Computed values

formula	symmetry	observed	functional	remark	calculated band gap [eV]
alpha-SrCN2	Pnma	-	HSE06	-	4.84
CdGaPS	R3m	-	DD-RSH-CAM with spin-orbit coupling	-	2.34
hexagonal perovskite Ba5Ta4O15	-	optical gap 3.97 eV (hexagonal layered perovskite, powder, 298 K, UV-vis diffuse reflectance)	G0W0 with spin-orbit coupling	-	5.06
Ga4TiO8	#12	-	HSE06	-	4.26
K2Zn3SiAs4	#21	-	DD-RSH-CAM with spin-orbit coupling	-	1.18
MgGeO3 (magnesium metagermanate)	#61	optical gap 5.68 eV (polycrystal, 295 K, diffuse reflectance)	HSE06	-	4.99
Sr2AlNbO6	Fm-3m	-	DD-r2SCANH with spin-orbit coupling	-	5.46
Hf7TiO16	#2	-	r2SCANh	-	4.26
SrGeO3 (strontium metagermanate)	#221	band gap 2.8 eV (cubic perovskite)	G0W0 with spin-orbit coupling	-	2.52
Nb2Te9	P-1	-	HSE06	-	0.94
ThHf2N4	Cmcm	-	HSE06 with spin-orbit coupling	-	0.38
Mg3GeO5	#186	-	HSE06	-	3.00
ZnAl2GeN4	#31	-	DD-r2SCANH with spin-orbit coupling	-	5.12
PrGaO3	R-3c	-	r2SCAN	4f levels left out	4.58
Cu2Mg3O2(AsO4)2	P-1	-	r2SCAN+U	-	2.44
Mg4In3	#71	-	r2SCAN	-	0.00